Simulation summary

* In₆PAs₅ in Cm, under biaxial strain of -3% in the (100) plane: GFN1-xTB (tight binding) volume 27 Å^3/atom
* Cs₂CuBiI₆ in P4/mmm: PET-MAD-S 1.6 (machine-learned potential) volume 43 Å^3/atom
* Mo₄S₇Se in Cm, under biaxial strain of +0.8% in the (100) plane: r2SCAN+D3(BJ) volume 18 Å^3/atom
* HfZr2Nb2C2N3 in Imm2, +1.6% uniaxial strain along [100]: PBEsol volume 12 Å^3/atom
* YScAlN3 in P3m1, +0.5% biaxial strain in the (0001) plane: PBEsol volume 11 Å^3/atom
* LaAlO₃ in I4/mcm: PET-MAD-S 1.6 (machine-learned potential) volume 11 Å^3/atom [experimental value: LaAlO3 (Pm-3m): volume 11.11 Å³/atom (diffraction)]
* Si2CGe in P3m1: PET-OMAD-S (machine-learned potential) volume 15 Å^3/atom
* Cd3SnS2Te2 in P4/mmm, at 1 GPa: PET-OMat-S (machine-learned potential) volume 26 Å^3/atom